PBE+D3 predicts that Al4P2AsSb in Cm (remark: doubtful) has a mean electron effective mass of 0.34 m_e. PBEsol predicts that NaLaAg2Zn2 in Cm (-1.6% uniaxial strain along [010]) has a density of states within about 0.2 eV of the Fermi level of 0.640 states/eV per atom, an energy relative to the unstrained cell of 1.241 meV/atom and a uniaxial stress, positive in tension of -0.954 GPa. PBEsol predicts that an atomically thin sheet of ScTeCl (+3.6% uniaxial strain in its plane, at right angles to a shortest lattice vector) has a calculated band gap of 2.04 eV. PBE+D3(BJ) predicts that W3MoS4Se4 in P3m1 (+2.4% uniaxial strain along [1-100]) has a mean transverse strain of -0.397 %. PBE+D4 predicts that Ba4As3 in I-43d has a density of states within about 0.4 eV of the Fermi level of 0.662 states/eV per atom. HSE06 gives In5AlAs6 in P-4m2, #115 (on the lattice of In5AlP6) a calculated band gap of 1.47 eV. revPBE gives RuPtNi2Al8 in C2, #5 a formation energy of -0.49 eV/atom. SevenNet-0 (machine-learned potential) gives Ge3SSeTe in P3m1, #156 a volume of 25.2 Å³/atom. PBE gives wurtzite gallium mononitride (on the lattice of AlN) a mean distance to the nearest neighbour of 1.904 Å and a mean distance from the Ga site to its 4 nearest neighbours of 1.905 Å. r2SCAN gives Au3Cd in Fm-3m, #225 a density of states within about 0.2 eV of the Fermi level of 0.265 states/eV per atom and a mean Fermi velocity of 14.59 10⁵ m/s. PET-MAD-S 1.6 (machine-learned potential) gives GeSi5 in Pmma (-0.8% uniaxial strain along [010]) a volume of 20.5 Å³/atom. PBEsol predicts that Zn2Al2O5 in P63/mmc, #194 (at 8 GPa) has a mean electron effective mass of 0.32 m_e. PBE gives TiV in Cmmm, #65 a density of 5.407 g/cm³, a mean distance to the nearest neighbour of 2.694 Å, a lattice constant a of 3.128 Å, a lattice constant b of 4.421 Å, a lattice constant c of 4.388 Å and a mean distance from the V site to its 8 nearest neighbours of 2.701 Å. PBEsol gives TiV3O8 in P2/m, #10 (-1.5% biaxial strain in the (001) plane) a lattice constant a of 4.485 Å, a lattice constant b of 2.801 Å, a lattice constant c of 9.290 Å, a density of 4.678 g/cm³, a mean distance to the nearest neighbour of 1.896 Å and a shortest distance from V to its first shell of neighbours of 1.879 Å. PBE+D2 gives SbTe in P-3m1 a volume of 31.6 Å³/atom. Measurements on MgAg (Pm-3m) find a formation enthalpy of -37.6 kJ/mol (B2). PBEsol gives B2 MgAg in Pm-3m a formation energy of -0.25 eV/atom. In experiments on WS2 (P63/mmc), the volume is 17.68 Å³/atom (diffraction). LDA gives 2H-tungsten(IV) sulfide a volume of 17.1 Å³/atom. When LaAlO3 (R-3c) is measured, the band gap is 5.6 eV (single crystal, optical measurement). HSE06@PBE predicts that cubic perovskite lanthanum aluminium oxide has a calculated band gap of 5.21 eV. PBEsol predicts that Cd2ZnSeTe2 in Imm2 (+3% biaxial strain in the (100) plane, other dimensions held) has an energy relative to the unstrained cell of 16.55 meV/atom and a mean in-plane stress, positive in tension of 2.872 GPa. SevenNet-l3i5 (machine-learned potential) gives RuVCN in P3m1 (remark: without LO-TO splitting) a highest zone-center phonon frequency of 726 cm-1. PBE0@PBE gives PbSiP2 in P3m1, #156 a calculated band gap of 1.29 eV. PBEsol predicts that HfW2Mo3N6 in P-3m1, #164 (+0.75% biaxial strain in the (11-20) plane) has a density of states within about 0.4 eV of the Fermi level of 0.401 states/eV per atom, an energy relative to the unstrained cell of 2.540 meV/atom and a mean in-plane stress, positive in tension of 5.566 GPa. optB88-vdW gives ordered SrTi0.5Hf0.5O3 in P4/mmm, #123 (at 3 GPa) a volume of 13.0 Å³/atom. optB86b-vdW predicts that GeBi3SbS7 in P3m1, #156 has a calculated band gap of 0.57 eV. PBEsol predicts that NiRu in P4/mmm, #123 has a density of states within about 0.2 eV of the Fermi level of 1.373 states/eV per atom and a mean Fermi velocity of 3.689 10⁵ m/s. PBE gives Zr2Fe3Al in P63/mmc, #194 a formation energy of -0.39 eV/atom. HSE06 predicts that CdMnSSe in R3m, #160 (remark: not the ground state) has a net magnetic moment of 1.25 μB/atom. SevenNet-0 (machine-learned potential) gives ordered Sn0.5Ge1.5SiN4 in Pm, #6 (+4.5% shear strain between [001] and [010]) an energy relative to the unstrained cell of 4.708 meV/atom and a shear stress of 2.636 GPa. r²SCAN0 predicts that Sr2CaF6 in Immm, #71 (+1.2% biaxial strain in the (001) plane) has a calculated smallest direct gap of 10.31 eV. PBEsol gives ordered Si0.5Ge0.5 in Pmma, #51 (at 1.5 GPa) a lattice constant a of 3.903 Å, a lattice constant b of 3.914 Å, a lattice constant c of 5.517 Å, a density of 3.969 g/cm³, a mean distance to the nearest neighbour of 2.374 Å and a shortest distance from Si to its first shell of neighbours of 2.355 Å. PBE gives Fe7Co4Ni3 in Pm a net magnetic moment of 1.87 μB/atom. Experiment gives unstrained ZnSe (zinc blende, F-43m) a highest zone-centre phonon of 205 cm⁻¹ (powder, 300 K, Raman scattering). PBEsol predicts that 4H-ZnSe in P63mc (+3.6% biaxial strain in the (0001) plane) (remark: without LO-TO splitting) has a highest zone-center phonon frequency of 228 cm-1.